Rb₂CuBiCl₆ (rubidium copper bismuth chloride) in P4/mmm by PET-MAD-S 1.6 (machine-learned potential) → second-order elastic constant C44 9.73 GPa
ordered Zr₀.₅Ti₀.₅Se₂ in I4̄m2, +4.5% (001) biaxial strain, out-of-plane dimension fixed by revPBE → computed band gap Eg 0.00 eV
BaGeO2, sheet by DFT-PBE → mean nearest-neighbour distance 2.052 Å, geometric thickness (center to center of the outermost atoms) 2.904 Å, lattice constant a 5.062 Å, b-axis lattice constant 5.232 Å, average nearest-neighbor distance at the 3-coordinate Ba site 2.627 Å
BiSbCl6, sheet by PET-OMat-S (machine-learned potential) → heat of formation -1.12 eV per atom
cubic ReO₃ by WC → average Fermi velocity 8.763 10⁵ m/s
α-Ga₄GeO₈ in C2/m by MACE-MPA-0 (machine-learned potential) → heat of formation -1.97 eV per atom
purple plague (AuAl2) in Fm-3m, at 12 GPa by PET-OMat-S (machine-learned potential) → volume 16.8 Å3/atom [experimental value: AuAl2 (Fm-3m) at ambient pressure: volume 18.00 Å³/atom (diffraction)]
Bi₃SbTe₆ in R3m, -1% isotropic strain within the (0001) plane by GFN1-xTB (tight binding) → volume 29.9 Å3/atom
CsCuSnN₂ (cesium copper tin nitride) in P4̄m2 by DFT-PBEsol (remark: doubtful) → mean density of states in a window of roughly ±0.2 eV centred on EF 0.255 states/eV per atom
In3Ga3S2Se4 in Cm, -1% uniaxial strain along [100] by DFT (LDA) → volume 24.7 Å3/atom
ScNbO₄ (scandium niobium oxide) in P4̄m2 by DFT-PBE → volume 10.8 Å3/atom
WC-type MoP by revTPSS → mean density of states in a window of roughly ±0.2 eV centred on EF 0.379 states/eV per atom, average Fermi velocity 6.382 10⁵ m/s
BaSrHf₂O₆ (barium strontium hafnium oxide) in P4/mmm, shear strain of +2.4% between the [110] and [001] directions by SCAN (remark: doubtful) → hole conductivity effective mass (directional harmonic mean) 1.268 mₑ
BiSbAs₂O₁₀ in P1̄, +2% isotropic strain within the (100) plane by WC (remark: doubtful) → hole conductivity effective mass (directional harmonic mean) 3.038 mₑ
PbSb2O6-type CaSb₂O₆, under uniaxial strain of +0.75% in the [11̄00] direction by DFT-PBEsol → softest optical mode frequency at q = 0 (negative if unstable) 136.6 cm⁻¹, one-third of the trace of the high-frequency dielectric tensor 3.620, orientationally averaged refractive index in the long-wavelength limit 1.903
2H-SiC in P6₃mc, under uniaxial strain of -2% in the [11̄00] direction by MEAM (force field) → strain energy per atom 4.782 meV per atom, σ (uniaxial, tension positive) -7.347 GPa
Ta2WGe3 in Cmcm by DFT-PBEsol → mean density of states in a window of roughly ±0.4 eV centred on EF 0.656 states/eV per atom
orthorhombic SiSe₂, +1.5% isotropic strain within the (001) plane by r2SCAN+D3(BJ) (remark: without LO-TO splitting) → highest optical phonon frequency at Γ 508 cm⁻¹ [experimental value: unstrained SiSe2 (bulk chain structure of edge-sharing tetrahedra, Ibam): highest zone-centre phonon 515 cm⁻¹ (Raman)]
WMoO4 in Cm, at 3 GPa by PBE+D3(BJ) → computed direct gap Eg,dir 1.323 eV
HfMoSe2Te2 in P3m1 by r2SCAN+rVV10 → D_calc 7.524 g/cm³, mean nearest-neighbour distance 2.669 Å, lattice constant a 3.654 Å, c lattice constant 13.12 Å, average nearest-neighbor distance at the 6-coordinate Mo site 2.670 Å
B5AlP4As2 in Cm by MACE-MPA-0 (machine-learned potential) → Debye temperature ΘD from the average sound velocity 581.9 K
Cd₆Te₅Se in P31m, +1.6% isotropic strain within the (0001) plane by DFT-PBE → ε⊥ (normal to the (0001) plane) -1.182 %
Hf2Ti5IrSi8 in Pm by r2SCAN+SOC (remark: doubtful: it includes the strain energy of another functional's geometry) → heat of formation -0.71 eV per atom
HfZrO4 in P-4m2, at 6 GPa by DFT-PBEsol → relative volume change -2.850 %
half-Heusler PtHfGe by DFT-r2SCAN → B0 167 GPa
Mo2S3Se in P3m1 by GW (G₀W₀@PBEsol) → computed band gap Eg 1.01 eV [experimental value: Mo2S3Se (alloy, P63/mmc): optical gap 1.79 eV (1 layer, photoluminescence)]
Sn2SSe3 in C2/m, +2% biaxial strain in the (100) plane by PBE+D3(BJ) → lattice constant a 24.22 Å, b-axis lattice constant 3.877 Å, c lattice constant 6.705 Å, D_calc 5.556 g/cm³, mean nearest-neighbour distance 2.698 Å, minimum first-shell coordination distance d_min of Se 2.734 Å
WMoS3Te in P3m1, +3% biaxial strain in the (0001) plane, other dimensions held by PET-OMat-S+D3(BJ) (machine-learned potential) (remark: without LO-TO splitting) → highest optical phonon frequency at Γ 432 cm⁻¹
ordered Sr₀.₅Ba₀.₅H₂ in P4/mmm by AM05 → softest optical mode frequency at q = 0 (negative if unstable) 92.43 cm⁻¹
MoWSTe₃ in P3m1, +2% isotropic strain within the (0001) plane by rev-vdW-DF2 (remark: doubtful: the k-mesh, or the interpolation on it, may be too coarse; without LO-TO splitting) → highest optical phonon frequency at Γ 360 cm⁻¹
zinc-blende AlAs in F-43m, -4.5% biaxial strain in the (001) plane by DFT (LDA) → volume 21.5 Å3/atom [experimental value: unstrained AlAs (F-43m): volume 22.67 Å³/atom (diffraction)]
Zn₂ScTe₃H in P6̄m2, keeping the ScZn₂Te₃F lattice by DFT-r2SCAN → computed band gap Eg 0.00 eV